Simulation summary

At the PET-MAD-S 1.6 (machine-learned potential) level, hexagonal Ti3IrRhIn3 (P-6) shows a volume per atom of 17.6 Å³ per atom. According to HSE, BaSrBi2O2Te3 (Cm) has a volume per atom of 29.8 Å³ per atom. According to HSE, rhombohedral K3TaSeTe3 (R3m) has a volume per atom of 38.8 Å³ per atom. According to N12, tetragonal CaPdTe (I41md) has a volume per atom of 24.3 Å³ per atom. According to r²SCAN+D3(BJ)-ATM, Ca3Lu4O9 (R32) has a volume per atom of 14.3 Å³ per atom. At the r²SCAN level, orthorhombic ordered Mg0.5Zn0.5O (Pmn21) (+0.8% biaxial strain in the (001) plane) shows a volume per atom of 12.4 Å³ per atom. At the r²SCAN level, tetragonal ScPd4InGa2 (P4/mmm) shows a volume per atom of 16.0 Å³ per atom. According to GGA-PBEsol, tetragonal MgY3Si2 (P4/mmm) has a volume per atom of 22.7 Å³ per atom. At the r²SCAN level, W3VCN (Imm2) (+3% biaxial strain in the (010) plane) shows a volume per atom of 12.3 Å³ per atom. According to r²SCAN, tetragonal K2Na2Cd4Bi3As (I4mm) has a volume per atom of 30.4 Å³ per atom. According to rVV10, triclinic ordered BiClI1.5Br0.5 (P1) has a volume per atom of 38.7 Å³ per atom. According to LDA, delafossite PdCoO2 (at 5 GPa) has a volume per atom of 9.6 Å³ per atom. As measured, BF2 (P21/c) at ambient pressure has a volume of 14.07 Å³/atom (diffraction). At the r²SCAN+D3(BJ) level, monoclinic BF2 (P21/c) (at 2 GPa) shows a volume per atom of 11.5 Å³ per atom. According to PET-MAD-S 1.6 (machine-learned potential), monoclinic ordered K0.25Na0.25Li0.5BeP (C2/m) has a volume per atom of 16.6 Å³ per atom. According to MACE-MPA-0 (machine-learned potential), orthorhombic VW3CN3 (Amm2) has a volume per atom of 9.7 Å³ per atom. Experiment gives Zr2Au (I4/mmm) a volume of 20.52 Å³/atom (diffraction). According to GGA-PBEsol, tetragonal Zr2Au (I4/mcm) has a volume per atom of 20.6 Å³ per atom. According to r²SCAN+rVV10, monoclinic Hf2TeSe4S2 (C2) has a volume per atom of 25.4 Å³ per atom. Experiment gives GaP (F-43m) a volume of 20.24 Å³/atom (diffraction). At the AFQMC level, gallium(III) phosphide shows a volume per atom of 20.1 Å³ per atom. According to PET-OMat-S (machine-learned potential), CaReF6 (R-3) (+2% biaxial strain in the (11-20) plane) has a volume per atom of 19.3 Å³ per atom. At the r²SCAN-L level, monoclinic InAl2NSb2 (Cm) shows a volume per atom of 22.9 Å³ per atom. As measured, Mg2Ga (P-62c) has a volume of 20.15 Å³/atom (diffraction). At the PET-MAD-S 1.6 (machine-learned potential) level, hexagonal Mg2Ga (P-62m) shows a volume per atom of 19.7 Å³ per atom. According to r²SCAN, monoclinic TaVC (Cm) has a volume per atom of 12.4 Å³ per atom. At the PBEsol+D3(BJ) level, Mg3HgO4 (P3m1) shows a volume per atom of 12.9 Å³ per atom. According to PET-OMat-S (machine-learned potential), monoclinic Pt4Ni (C2/m) has a volume per atom of 14.8 Å³ per atom.